Sc4SeTe5 (space group Cm, monoclinic) / PBE+D3(BJ) / volume 26.7 Å³/atom
KBaH3 (space group Pm-3m, cubic) / vdW-DF-cx / volume 20.4 Å³/atom
Sr4NiMoO8 (space group Cmmm, orthorhombic) / PBE+U / volume 14.2 Å³/atom
CsBa2AsCl2 (space group P-6m2, hexagonal), uniaxial strain ∥ [11-20]: +1.5% / MACE-MPA-0 (machine-learned potential) / volume 39.6 Å³/atom
AgGaTe2 (space group I-42d) / PBEsol+D3(BJ) / volume 28.7 Å³/atom; vs experimental value: volume 29.51 Å³/atom (diffraction)
CoAu3Cu2Sn6 (space group P-3m1, trigonal) / r2SCAN / volume 20.3 Å³/atom
Pb3ZnTaP4 (space group P-43m, cubic), pressure: 8 GPa / PET-OMat-S (machine-learned potential) / volume 24.8 Å³/atom
BaAg3Ga4 (space group P4/mmm, tetragonal) / PET-OMat-S (machine-learned potential) / volume 22.8 Å³/atom
Ge2ScGaS5 (space group P3m1, trigonal), pressure: 6 GPa / LDA / volume 17.3 Å³/atom
perovskite BaZrS3 / PBEsol / volume 24.4 Å³/atom
Ga4Se3S (space group R3m, rhombohedral), (0001) in-plane biaxial strain of +0.8% / PET-OMat-S+D3(BJ) (machine-learned potential) / volume 24.0 Å³/atom
InSbAlAs3 (space group Imm2) / PBE / volume 29.5 Å³/atom
Na2Cu2SeTe (space group P4mm, tetragonal) / r2SCAN / volume 20.6 Å³/atom
Sc2AlGaO6 (space group R3) / PBE / volume 10.7 Å³/atom
alpha-ZnAl2S4, uniaxial strain ∥ [110]: +0.8% / PET-OMat-S (machine-learned potential) / volume 18.4 Å³/atom; vs experimental value: unstrained ZnAl2S4 (Fd-3m): volume 17.88 Å³/atom (diffraction)
SnGeC14 (space group Imm2, orthorhombic) / PBE / volume 7.9 Å³/atom